DFT results

D024 ZrPd3 (No. 194) by PBEsol -> formation energy from the elements -0.86 eV atom⁻¹; vs experimental value: formation enthalpy -337.6 kJ/mol (powder, direct synthesis calorimetry)
W3S4Te2 (Cm), Bi substituting for Te (site 1 of 2), 1 in 6 by HSE06+D3(BJ) (remark: doubtful: the cell isn't fully relaxed) -> theoretical largest energy gap near the Fermi level 0.672 eV, theoretical energy separation between the highest filled and lowest empty states 0.304 eV, net spin magnetic moment per cell 1 μ_B, largest local spin magnetic moment μ_spin 0.210 μ_B
tetragonal CoNi6Sb (No. 123), neutral Ni on the Co site (Ni_Co), periodic cell with 32 atoms by r2SCAN -> mean density of states in a window of roughly ±0.4 eV centred on E_F 0.913 states/eV per atom, spin polarization near the Fermi level -61.60 %, net spin magnetic moment per cell 17.83 μ_B, largest local spin magnetic moment μ_spin 2.122 μ_B
orthorhombic CaNiIn4 (No. 63), (110) surface, 8.5 Å thick film by HISS -> mean density of states in a window of roughly ±0.2 eV centred on E_F 0.455 states/eV per atom